Q: What does PBE+D3 give for the (010) surface plane of copper zinc sulfide CuZnS2 (space group Pmc21) (thickness t = 13.0 Å)?
A: The work function is 5.64 eV.

Task: estimate the optB88-vdW result for a two-dimensional structure of tantalum diselenide (space group P63/mmc) (3-layer-thick film).
Answer: work function 5.57 eV
As measured, TaSe2 (P63/mmc) has a work function of 5.5 eV (film, 4 layers, in-situ ultraviolet photoemission).

Task: estimate the DFT (PBE) result for the (110) surface plane of niobium monoxide (space group Pm-3m) (thickness t = 13.8 Å).
Answer: work function 3.25 eV

Q: What does DFT (PBE) give for the (001) surface plane of Hf3C2N (space group Immm) (thickness t = 19.4 Å)?
A: The work function is 3.79 eV.

Q: What does DFT (PBE) give for the (100) surface plane of intermetallic Cr2Tl (space group I4/mmm) (thickness t = 4.5 Å) (remark: doubtful)?
A: The work function is 4.21 eV.

Q: What does r2SCAN+D3(BJ) give for a sheet of Bi2Te3-type In2Te3 (space group R-3m) (3 layers)?
A: The work function is 5.41 eV.

Task: estimate the optB86b-vdW result for the (001) surface plane of intermetallic Ru2Al3 (space group I4/mmm) (thickness t = 14.3 Å).
Answer: work function 3.43 eV

Q: What does AM05 give for the (010) surface plane of intermetallic NiCuAl (space group Imm2) (thickness t = 6.6 Å)?
A: The work function is 4.14 eV.

Task: estimate the DFT (PBEsol) result for the (001) surface plane of orthorhombic palladium monogermanide (thickness t = 6.2 Å).
Answer: work function 4.41 eV

Q: What does DFT (LDA) give for the (001) surface plane of titanium cobalt silicide TiCoSi (space group Pnma) (thickness t = 13.8 Å)?
A: The work function is 4.01 eV.

Task: estimate the DFT (LDA) result for a sheet of VAsBr (space group P3m1) (1 layer) (remark: doubtful).
Answer: work function 4.50 eV

Q: What does DFT (r2SCAN) give for a neutral missing Br atom in a sheet of copper(II) bromide (supercell size: 36 atoms) (remark: doubtful: the cells may be in different spin or electronic states, so their differences needn't come from the stated change)?
A: The work function is 6.18 eV.

Task: estimate the DFT (PBEsol) result for the (110) surface plane of PbYPS (space group P4/mmm) (thickness t = 11.5 Å).
Answer: work function 3.40 eV

Task: estimate the DFT (PBEsol) result for the (010) surface plane of intermetallic CrCoCu (space group Imm2) (thickness t = 8.7 Å) (remark: doubtful).
Answer: work function 4.80 eV

Task: estimate the DFT (PBEsol) result for the (11-20) surface plane of intermetallic MnFe3 (space group P-6m2) (thickness t = 3.7 Å) (remark: doubtful).
Answer: work function 4.56 eV

Q: What does r2SCAN+rVV10 give for the (110) surface plane of CsCl-type TiRu (thickness t = 8.7 Å)?
A: The work function is 4.71 eV.

Task: estimate the revPBE result for the (001) surface plane of rock-salt zirconium nitride (space group Fm-3m) (thickness t = 9.1 Å).
Answer: work function 1.86 eV
When ZrN (Fm-3m) is measured, the work function is 3.9 eV.

Q: What does DFT (PBE) give for the (110) surface plane of tantalum arsenide Ta5As4 (space group I4/m) (thickness t = 13.8 Å)?
A: The work function is 3.99 eV.

Q: What does DFT (PBE) give for the (010) surface plane of GeSi2C2Sn (space group Cm) (thickness t = 5.2 Å)?
A: The work function is 4.84 eV.

Q: What does DFT (r2SCAN) give for the (001) surface of C49 HfSi2 (space group Cmcm) (5.5 Å film)?
A: The work function is 4.36 eV.
Experimentally, HfSi2 (Cmcm) has a work function of 4.51 eV (298 K).

Q: What does DFT (PBEsol) give for the (101) surface of Co2B (space group I4/mcm) (6.4 Å film)?
A: The work function is 4.82 eV.

Task: estimate the DFT (PBEsol) result for the (001) surface plane of intermetallic AuCu5 (space group P2/m) (thickness t = 12.8 Å).
Answer: work function 4.55 eV

Task: estimate the SCAN result for a two-dimensional structure of Y3I2Cl.
Answer: work function 4.41 eV

Q: What does PBEsol+SOC give for the (0001) surface plane of indium (space group P63/mmc) (thickness t = 8.1 Å)?
A: The work function is 4.01 eV.
Experiment gives In (I4/mmm) a work function of 4.1 eV (approximate).